DFT results

rSCAN gives hexagonal K3Sb an atomic volume of 43.3 Å³/atom. Experiment gives it a volume of 42.02 Å³/atom (diffraction). rev-vdW-DF2 predicts that SnTiMoTe6 (Cm) (-0.5% biaxial strain in the (001) plane) has an atomic volume of 27.2 Å³/atom. CHGNet 0.3.0 (machine-learned potential) predicts that chalcopyrite AgGaSe2 (I-42d) (-2.4% biaxial strain in the (001) plane) has an atomic volume of 25.7 Å³/atom. Measurements on unstrained AgGaSe2 (I-42d) find a volume of 24.26 Å³/atom (diffraction). MACE-MPA-0 (machine-learned potential) gives Ga5InN6 (No. 146) an atomic volume of 12.3 Å³/atom. r²SCAN gives zinc-blende Si0.5Ge0.5 (No. 216) an atomic volume of 21.4 Å³/atom. GGA-PBE gives HfZrTi2Si4 (Pm) an atomic volume of 16.4 Å³/atom. rev-vdW-DF2 gives CoAuSb4 (C2/m) an atomic volume of 22.9 Å³/atom. GGA-PBEsol gives B1 ZnO (under biaxial strain of +1.6% in the (001) plane) an atomic volume of 9.9 Å³/atom. Experiment gives unstrained ZnO (P63mc) a volume of 11.90 Å³/atom (293 K, diffraction). DFT-LDA gives BP (No. 194) an atomic volume of 10.0 Å³/atom. In the lab, BP (F-43m) shows a volume of 11.77 Å³/atom (diffraction). PET-OMat-S (machine-learned potential) predicts that B31 MnP has an atomic volume of 12.1 Å³/atom. Measurements on it find a volume of 12.34 Å³/atom (diffraction). PET-OMAD-S (machine-learned potential) predicts that Cu2GaBSi2 (P-6m2) has an atomic volume of 13.6 Å³/atom. PET-MAD-S 1.6 (machine-learned potential) predicts that RuNiGe4 (No. 166) ([11-20] axis strained uniaxially by +1%) has an atomic volume of 16.0 Å³/atom. r²SCAN gives YAlO3 (No. 155) (pressure: 2 GPa) an atomic volume of 11.2 Å³/atom. Experimentally, YAlO3 (P63/mmc) at ambient pressure has a volume of 12.34 Å³/atom (diffraction). r²SCAN predicts that LaYSc2O6 (No. 8) has an atomic volume of 13.3 Å³/atom. PET-OMat-S (machine-learned potential) gives Hf2CN (No. 12) ([100] axis strained uniaxially by -2%) an atomic volume of 12.0 Å³/atom. PET-OMAD-S (machine-learned potential) predicts that GaNbCGe (No. 160) has an atomic volume of 16.9 Å³/atom.